Calculated properties

CuAlGeS₄ (space group I4̄) by DFT-r2SCAN → square of the largest thickness-shear coupling factor k 0.8 %, thin-film piezo coefficient e31f (max.) 0.19 C/m2, maximum energy harvesting figure of merit 0.43 GPa
Ba₃SrSb₂O₉ (space group P1̄) by DFT-r2SCAN → V/N 16.4 Å3/atom; vs expt.: volume = 16.27 Å³/atom (298 K, diffraction)
Nd₃GaO₆ (space group Cmc2₁) by DFT-HSE06 → ε_∞ 3.78, optical index n 1.94, birefringence δ 0.029, normal-incidence reflectance below the band gap 0.103, electronic polarizability α_e 17.2 Å³ per formula unit
BaThBr6 (space group Pmma), electrons by r2SCAN + spin-orbit coupling (remark: The electrons are so heavy that they may hop rather than move in bands, which the calculation assumes) → (S²σ/τ)_max at room temperature 2.1 ×10¹⁰ W/(m K² s), (S²σ/τ)_max at T = 600 K 2.0 ×10¹⁰ W/(m K² s), (S²σ/τ)_max at T = 900 K 2.2 ×10¹⁰ W/(m K² s)
ScAlCO (space group P6₃mc) by DFT-r2SCAN → ⟨ε_static⟩ 18.6, mean polar phonon frequency 83 meV, average phonon energy 53 meV
Er2CdGe2 (space group P4/mbm) by DFT-r2SCAN → plasma frequency ω_p 3.1 eV, root-mean-square Fermi velocity 0.54 ×10⁶ m/s, total density of states at E_F (spin up + spin down) 0.27 per eV per atom, λ 0.28, electron-phonon coupling parameter for transport 0.31, phonon energy at which the cumulative transport electron-phonon coupling reaches half its total 13 meV
Sr₂Al₂GeO₇ (space group P2₁), temperature: 300 K by DFT-r2SCAN → lattice contribution to the thermal conductivity parallel to a 3.0 W/(m·K), κ_L along b 3.8 W/(m·K), lattice thermal conductivity κ_l in the c direction 3.6 W/(m·K)
SmNiGa2 (space group Cmmm) by DFT-r2SCAN → Sm phonon band center 96 cm⁻¹, Ni phonon band center 185 cm⁻¹, Ga phonon band center 155 cm⁻¹
CuPtRhS₄ (space group Imma), holes by r2SCAN + spin-orbit coupling (remark: The undoped crystal's own electrons and holes change the coefficient by 10 μV/K or more up to 10¹⁹ per cm³ at 600 K and up to 10²⁰ at 900 K, and the second set's often at heavier doping and lower temperature too. Those values, of which some even have their sign reversed, hang on the gap, and on giving electrons and holes the same relaxation time. r2SCAN usually makes a gap too narrow. HSE06 gives these bands a gap of 1.32 eV) → 300 K Seebeck coefficient when doped to 1e+18 carriers per cubic centimeter 767 μV K⁻¹, 300 K Seebeck coefficient when doped to 1e+19 carriers per cubic centimeter 569 μV K⁻¹, 300 K Seebeck coefficient when doped to 1e+20 carriers per cubic centimeter 371 μV K⁻¹, 300 K Seebeck coefficient when doped to 1e+21 carriers per cubic centimeter 173 μV K⁻¹
Ag₂CdGeTe₂Se₂ (space group Fmm2), electrons by r2SCAN + spin-orbit coupling (remark: The undoped crystal's own electrons and holes change the coefficient by 10 μV/K or more up to 10¹⁸ per cm³ at 300 K, up to 10¹⁹ at 600 K and up to 10¹⁹ at 900 K, and the second set's often at heavier doping and lower temperature too. Those values hang on the gap, and on giving electrons and holes the same relaxation time. r2SCAN usually makes a gap too narrow. HSE06 gives these bands a gap of 0.41 eV) → 600 K Seebeck coefficient when doped to 1e+18 carriers per cubic centimeter -47 μV K⁻¹, 600 K Seebeck coefficient when doped to 1e+19 carriers per cubic centimeter -102 μV K⁻¹, 600 K Seebeck coefficient when doped to 1e+20 carriers per cubic centimeter -91 μV K⁻¹
NaTl₂CrF₆ (space group Fm3̄m), temperature: 300 K by r2SCAN+U → cubic-to-harmonic force ratio in percent at classical thermal displacements 19, percent of heat-carrying phonon scattering due to four-phonon processes 32, tunnelling contribution as a percentage of thermal conductivity 22
CaNbF7 (space group P21/m), holes by r2SCAN + spin-orbit coupling → 300 K Seebeck coefficient when doped to 1e+18 carriers per cubic centimeter 705 μV K⁻¹, 300 K Seebeck coefficient when doped to 1e+19 carriers per cubic centimeter 507 μV K⁻¹, 300 K Seebeck coefficient when doped to 1e+20 carriers per cubic centimeter 311 μV K⁻¹, 300 K Seebeck coefficient when doped to 1e+21 carriers per cubic centimeter 132 μV K⁻¹
Ag₄GeP₁₀ (space group R3m), temperature: 300 K by DFT-r2SCAN → 50% quantile of the κ_L-weighted phonon frequency distribution for a 100 nm grain size 44 cm⁻¹, 90% quantile of the κ_L-weighted phonon frequency distribution for a 100 nm grain size 139 cm⁻¹
Y₃BiS₆ (space group R3̄), temperature: 300 K by r2SCAN+rVV10 → intragrain lattice thermal conductivity along a for a grain size of 100 nm 1.8 W/(m·K), lattice thermal conductivity along the b axis within a single 100 nm grain 1.8 W/(m·K), lattice thermal conductivity along the c axis within a single 100 nm grain 1.8 W/(m·K)
ThTe₂I₂ (space group C2/m) by r2SCAN+rVV10 → V/N 40.1 Å3/atom; vs expt.: volume = 39.44 Å³/atom (diffraction)
BaB2S4 (space group Cc), at 300 K by DFT-r2SCAN → cubic-to-harmonic force ratio in percent at classical thermal displacements 14, percent of heat-carrying phonon scattering due to four-phonon processes 14, tunnelling contribution as a percentage of thermal conductivity 9